Calculations on In2Ga4Te3SSe2 (Cm) with rev-vdW-DF2 yield a hole mass (harmonic mean over directions) of 0.764 m_e.
With r2SCAN+SOC, we obtain for BaPt3B2 (P6/mmm) (on the lattice of BaRh3B2) a density of states within about 0.2 eV of the Fermi level of 0.521 states/eV per atom.
With PET-OMat-S (machine-learned potential), we obtain for the La-Ir-Pt compound LaIrPt (P6̄m2, #187) an elastic constant C44 of 23.08 GPa, a Poisson's ratio (Hill average) of 0.373, a longitudinal speed of sound in a polycrystal of 3.722 km/s, a transverse speed of sound in a polycrystal of 1.673 km/s and an elastic Debye temperature of 198.2 K.
Calculations on Mg₂SnZnO₄ (magnesium tin zinc oxide) (Pmm2, #25) with rVV10 yield a transverse speed of sound in a polycrystal of 2.674 km/s and an elastic Debye temperature of 384.1 K.
Calculations on BiCuO₄ (bismuth copper oxide) (Cmmm, #65) (under biaxial strain of -0.5% in the (001) plane) with MGGAC yield a calculated band gap of 0.0 eV.
With r²SCAN, we obtain for ZnO (P3m1) (remark: without LO-TO splitting) a highest zone-center phonon of 564 cm⁻¹. As measured, ZnO (P63mc) has a highest zone-centre phonon of 551.7 cm⁻¹ (single crystal, 10 K, inelastic neutron scattering).
With r2SCAN+rVV10, we obtain for the Fe-Pt-Cd compound FePt₂Cd (P4/mmm, #123) a magnetic moment of 1.0 μB per atom.
With PBEsol, we obtain for MgZnTe₂ (magnesium zinc telluride) (P4̄m2, #115) (uniaxial strain ε = +1.2% along [001]) a lowest optical phonon at the zone centre (negative if imaginary) of 52.17 cm⁻¹, a mean lattice thermal conductivity at 300 K of 10.08 W/(m K), a lattice thermal conductivity across the c axis at 300 K of 10.74 W/(m K), a lattice thermal conductivity along the c axis at 300 K of 8.759 W/(m K) and a mean lattice thermal conductivity at 300 K with a single isotope of each element of 10.42 W/(m K).